- Pt<sub>5</sub>Mg (space group P4/mmm), at the lattice parameters of Pt<sub>5</sub>Ag: HSE12 mean density of states in a window of roughly ±0.2 eV centred on E<sub>F</sub> 0.750 states/eV per atom
- Pt<sub>3</sub>Ni<sub>2</sub>Au (space group P4/mmm), external pressure of 2.5 GPa: DFT-r2SCAN mean density of states in a window of roughly ±0.2 eV centred on E<sub>F</sub> 0.827 states/eV per atom, spin polarization around the Fermi energy -58.68 %, largest local magnetic moment (spin contribution) 1.015 μB
- YTaGa (space group P4/nmm), at the lattice parameters of ScTaGa: DFT (LDA) mean density of states in a window of roughly ±0.2 eV centred on E<sub>F</sub> 0.890 states/eV per atom
- L11 PdPt: r2SCAN+D3(BJ)-ATM mean density of states in a window of roughly ±0.2 eV centred on E<sub>F</sub> 1.787 states/eV per atom, Fermi velocity averaged over the Fermi surface 3.549 10⁵ m/s, unscreened plasma energy averaged over polarisation directions 7.713 eV, Drude ħω_p (ab-plane component) 7.970 eV, Drude ħω_p (c-axis component) 7.172 eV, direction-averaged resistivity scaling figure of merit (ρ<sub>0λ</sub>) 4.482 10⁻¹⁶ Ω m²
- MgRuAs (space group P4/nmm): rMS-RPBEl mean density of states in a window of roughly ±0.2 eV centred on E<sub>F</sub> 0.560 states/eV per atom
- Co<sub>2</sub>Si<sub>2</sub>Ge (space group P-3m1): HSE12 mean density of states in a window of roughly ±0.2 eV centred on E<sub>F</sub> 0.219 states/eV per atom
- LaZrZn6 (space group P-6m2): AM05 mean density of states in a window of roughly ±0.2 eV centred on E<sub>F</sub> 0.512 states/eV per atom
- Ti3S4Se2 (space group P3m1), on the lattice of Ge3S4Se2: DFT-r2SCAN mean density of states in a window of roughly ±0.2 eV centred on E<sub>F</sub> 0.169 states/eV per atom
- tungsten (space group Im-3m): DFT-r2SCAN mean density of states in a window of roughly ±0.2 eV centred on E<sub>F</sub> 0.397 states/eV per atom, Fermi velocity averaged over the Fermi surface 8.509 10⁵ m/s, unscreened plasma energy averaged over polarisation directions 7.520 eV, direction-averaged resistivity scaling figure of merit (ρ<sub>0λ</sub>) 8.885 10⁻¹⁶ Ω m² [expt.: plasma energy = 6.4 eV; W (Im-3m): product of resistivity and mean free path = 10.1 10⁻¹⁶ Ω m² (film, by Fuchs' model, Fuchs-Sondheimer fit of resistivity against thickness)]
- TiCuAl<sub>6</sub> (space group Fm-3m): LDA (VWN) mean density of states in a window of roughly ±0.2 eV centred on E<sub>F</sub> 0.414 states/eV per atom
- MoZn<sub>2</sub> (space group R-3m): DFT-HSE06 mean density of states in a window of roughly ±0.2 eV centred on E<sub>F</sub> 0.388 states/eV per atom, Fermi velocity averaged over the Fermi surface 5.260 10⁵ m/s
- ZrCuAl<sub>2</sub> (space group P4/mmm): revTPSS mean density of states in a window of roughly ±0.2 eV centred on E<sub>F</sub> 0.387 states/eV per atom, Fermi velocity averaged over the Fermi surface 5.537 10⁵ m/s
- YTi<sub>2</sub>N<sub>3</sub> (space group P-3m1): WC mean density of states in a window of roughly ±0.2 eV centred on E<sub>F</sub> 0.346 states/eV per atom
- W<sub>3</sub>Mo (space group Fm-3m): DFT-HSE06 (remark: doubtful) mean density of states in a window of roughly ±0.2 eV centred on E<sub>F</sub> 0.379 states/eV per atom
- Hf<sub>2</sub>ZrCN<sub>2</sub> (space group P3m1): TPSS mean density of states in a window of roughly ±0.2 eV centred on E<sub>F</sub> 0.270 states/eV per atom
- MgCoGe (space group P4/nmm), ε<sub>biax</sub> = +0.75% in the (001) plane: DFT-HSE06 mean density of states in a window of roughly ±0.2 eV centred on E<sub>F</sub> 0.306 states/eV per atom, elastic strain energy 1.191 meV per atom, mean biaxial stress (tension positive) 1.640 GPa
- Zr<sub>6</sub>NiIn<sub>2</sub> (space group P-62m): DFT-r2SCAN mean density of states in a window of roughly ±0.2 eV centred on E<sub>F</sub> 1.183 states/eV per atom
- Sr<sub>2</sub>Ag<sub>3</sub>In (space group Cm): BLYP mean density of states in a window of roughly ±0.2 eV centred on E<sub>F</sub> 0.597 states/eV per atom
- Sc<sub>3</sub>PdGa<sub>2</sub> (space group P4/mmm): MS2 mean density of states in a window of roughly ±0.2 eV centred on E<sub>F</sub> 0.416 states/eV per atom
- ScNi (space group Pm-3m): vdW-DF2 mean density of states in a window of roughly ±0.2 eV centred on E<sub>F</sub> 0.719 states/eV per atom, Fermi velocity averaged over the Fermi surface 5.653 10⁵ m/s, unscreened plasma energy averaged over polarisation directions 6.042 eV, direction-averaged resistivity scaling figure of merit (ρ<sub>0λ</sub>) 7.597 10⁻¹⁶ Ω m²
- FePdNi (space group I4mm): DFT (LDA) mean density of states in a window of roughly ±0.2 eV centred on E<sub>F</sub> 0.816 states/eV per atom, Fermi velocity averaged over the Fermi surface 3.754 10⁵ m/s, spin polarization around the Fermi energy -54.65 %, largest local magnetic moment (spin contribution) 2.681 μB
- W<sub>2</sub>PtIr (space group Amm2), at the lattice parameters of W<sub>2</sub>PtAg: DFT-r2SCAN mean density of states in a window of roughly ±0.2 eV centred on E<sub>F</sub> 0.712 states/eV per atom
- TaZn (space group P4/mmm): optB88-vdW mean density of states in a window of roughly ±0.2 eV centred on E<sub>F</sub> 0.421 states/eV per atom, Fermi velocity averaged over the Fermi surface 6.437 10⁵ m/s, unscreened plasma energy averaged over polarisation directions 5.728 eV, Drude ħω_p (ab-plane component) 6.532 eV, direction-averaged resistivity scaling figure of merit (ρ<sub>0λ</sub>) 10.63 10⁻¹⁶ Ω m², in-plane ρ<sub>0</sub> × λ (⊥ c) 8.390 10⁻¹⁶ Ω m²
- ZrPt<sub>2</sub>S<sub>2</sub>Te<sub>4</sub> (space group P3m1), external pressure of 1.5 GPa: optPBE-vdW mean density of states in a window of roughly ±0.2 eV centred on E<sub>F</sub> 0.460 states/eV per atom
- Sc<sub>2</sub>AsO<sub>2</sub> (space group I4/mmm): DFT-r2SCAN mean density of states in a window of roughly ±0.2 eV centred on E<sub>F</sub> 0.127 states/eV per atom, isotropic shear modulus μ (Hill approximation) 28.13 GPa, VRH-averaged elastic modulus E 76.95 GPa, elastic constant C<sub>11</sub> 185.8 GPa, elastic constant C<sub>12</sub> 99.70 GPa, elastic constant C<sub>13</sub> 35.80 GPa
- TiP-type molybdenum monocarbide: DFT-r2SCAN mean density of states in a window of roughly ±0.2 eV centred on E<sub>F</sub> 0.334 states/eV per atom
- WAl<sub>5</sub> (space group R32): DFT-PBEsol mean density of states in a window of roughly ±0.2 eV centred on E<sub>F</sub> 0.261 states/eV per atom
- Ti<sub>2</sub>GaB<sub>6</sub> (space group R-3m): DFT-HSE06 mean density of states in a window of roughly ±0.2 eV centred on E<sub>F</sub> 0.150 states/eV per atom, isotropic shear modulus μ (Hill approximation) 183.5 GPa, VRH-averaged elastic modulus E 437.3 GPa, elastic constant C<sub>11</sub> 570.3 GPa, elastic constant C<sub>12</sub> 150.4 GPa, elastic constant C<sub>13</sub> 80.04 GPa
- MgZr<sub>3</sub>N (space group Pm-3m), at the lattice parameters of MgTi<sub>3</sub>N: r2SCAN+SOC mean density of states in a window of roughly ±0.2 eV centred on E<sub>F</sub> 0.325 states/eV per atom
- PtSi (space group Pm-3m): rev-vdW-DF2 mean density of states in a window of roughly ±0.2 eV centred on E<sub>F</sub> 0.348 states/eV per atom, Fermi velocity averaged over the Fermi surface 9.804 10⁵ m/s
- Hf<sub>2</sub>GaC (space group R-3m): MS-B86bl mean density of states in a window of roughly ±0.2 eV centred on E<sub>F</sub> 0.272 states/eV per atom, Fermi velocity averaged over the Fermi surface 6.569 10⁵ m/s
- Sr<sub>2</sub>Al<sub>3</sub> (space group Fdd2): vdW-DF3-opt2 mean density of states in a window of roughly ±0.2 eV centred on E<sub>F</sub> 0.598 states/eV per atom